We ran r2SCAN+D3(BJ)-ATM on SrZrAs₂O₈ in C2/m (remark: doubtful) and found that its me* is 1.00 m_e.

When Ti4PtLi in P4/mmm is calculated with DFT (r2SCAN) (remark: without LO-TO splitting), the top zone-centre optical mode is 389 cm-1.

When Sn₂Ge₃Se₂Te₂S in Cm is calculated with DFT-PBEsol, the highest Γ-point phonon frequency of the simulation cell is 194.7 cm-1.

We ran hybrid DFT (HSE06) on ScZnAlO₄ in R3m and found that its calculated band gap is 5.1 eV.

We ran TM on Fr2AgYBr2Cl4 in I4/mmm and found that its harmonic mean of the directional hole effective masses is 0.818 m_e.

We ran DFT (LDA) on Ba₃SrGe₂Se₈ in Pm and found that its calculated band gap is 1.4 eV.

We ran DFT (r2SCAN) on B11 AgTi in P4/nmm and found that its volumetric mass density is 7.549 g/cm3, its average nearest-neighbor distance ⟨dNN⟩ is 2.836 Å, its lattice parameter along the a axis is 2.890 Å, its lattice parameter c is 8.203 Å and its average distance from the Ag site to its 12 nearest neighbors is 2.918 Å. In experiments on it, a = 2.903 Å.

When SrCuFeB₂ in I4̄m2 is calculated with DFT-PBEsol, the bulk modulus is 85 GPa.

When Ta₂O₅ in Cmmm is calculated with HSE06+BSE, the Eb (lowest direct exciton) is 0.504 eV and the refractive index n at 589 nm with electron-hole interaction is 2.374. In the lab, Ta2O5 (phase not stated) shows a refractive index of 2.28 (at 400 nm).

When Sc₂AlN₃ in I4/mmm (at 3 GPa) is calculated with hybrid DFT (HSE06), the V/N is 10 Å³/atom.

We ran hybrid DFT (HSE06) on LiNbO3-type ZnGeO3 in R3c and found that its calculated band gap is 3.7 eV.

When CoC₂N₂S₂ in C2/m (at 1 GPa) is calculated with hybrid DFT (HSE06), the magnetic moment per atom is 0.4 μ_B/atom.